First-principles data

VMnB2 (Amm2) was studied in r²SCAN, where its formation energy equals -0.6 eV/atom. the La-Mg-Pd compound LaMg₂Pd (Cmcm) was studied in PBE, where its formation energy equals -0.5 eV/atom. Within r²SCAN, lanthanum neptunium nitride (LaNpN₃) (Imma) is found to have a formation energy of -1.5 eV/atom. Within r²SCAN+U, fluorite-type cobalt fluoride is found to have a formation energy of -2.3 eV/atom. In the lab, CoF2 (P42/mnm) shows a formation enthalpy of -692 kJ/mol (single crystal, 298 K). potassium lanthanum telluride (KLaTe₄) (P4/nbm) was studied in r²SCAN, where its formation energy equals -1.2 eV/atom. lithium yttrium bismuth iodide (Li₂YBiI₆) (P2₁/m) was studied in r²SCAN+D4, where its formation energy equals -1.2 eV/atom. Within r²SCAN+rVV10, K2ZnBr4 (P21) is found to have a formation energy of -1.6 eV/atom. SrCu2O2 (I-42d) was studied in r²SCAN, where its formation energy equals -1.5 eV/atom. Within r²SCAN, sodium scandium bromide (Na₃ScBr₆) (P-31c) is found to have a formation energy of -1.9 eV/atom. KBiP₂S₆ (P2₁) was studied in PBE, where its formation energy equals -0.5 eV/atom. Within r²SCAN+U, zinc cobalt oxide (ZnCoO₂) (Pna2₁) is found to have a formation energy of -1.5 eV/atom. Within r²SCAN, Na2LiSn (Fm-3m) is found to have a formation energy of -0.2 eV/atom. Within r²SCAN, the Ti-Cu-Be compound TiCu₄Be (R3m) is found to have a formation energy of -0.1 eV/atom. lutetium silver selenide (LuAgSe₂) (P-3m1) was studied in r²SCAN+rVV10, where its formation energy equals -1.4 eV/atom. NiFeO(AsO₄) (Imma) was studied in r²SCAN+U, where its formation energy equals -1.5 eV/atom. rhombohedral calcium uranate was studied in PBE, where its formation energy equals -3.2 eV/atom. As measured, it has a formation enthalpy of -2002 kJ/mol.